Compound & Symmetry & System & Theory & Remark & Result & experiment \\
\hline
MnFe$_{6}$Ni$_{7}$ & P4/mmm & - & MEAM (force field) & without LO-TO splitting & top zone-centre optical mode 267 cm⁻¹ & - \\
Co$_{4}$Ga$_{3}$Pb & R$\bar{3}$m & - & MACE-MPA-0 (machine-learned potential) & - & ΔE$_{f}$ -0.01 eV per atom & - \\
Cu$_{7}$Sb & Fm$\bar{3}$m & - & r2SCAN meta-GGA & - & mass per unit volume 9.136 g/cm3; avg. NN distance r$_{NN}$ 2.631 Å; lattice parameter a 7.441 Å; ⟨d$_{NN}$⟩ (Sb site, 12-fold coordination) 2.631 Å & - \\
CsSiS$_{3}$ & P$\bar{1}$ & - & GGA-PBEsol & doubtful & orientationally averaged effective hole mass (harmonic average) 1.475 m₀ & - \\
CdSe & R3m & - & HSE06 hybrid DFT & - & computed min. direct gap 1.535 eV & CdSe (P63mc): band gap = 1.7 eV (300 K) \\
Au2BrI & - & sheet & GGA-PBEsol & doubtful & ionization potential 5.76 eV & - \\
VGeO$_{4}$ & Pmmn & - & SOGGA11 & doubtful: it includes the strain energy of another functional's geometry & energy difference ΔE with respect to the I41md ordered configuration 1.694 meV/atom & - \\
C$_{7}$H$_{7}$ClO$_{4}$ & P$\bar{1}$ & - & PET-OMat-S+D3(BJ) (machine-learned potential) & - & V/N 10.1 Å³ per atom & volume = 10.36 Å³/atom (120 K, diffraction) \\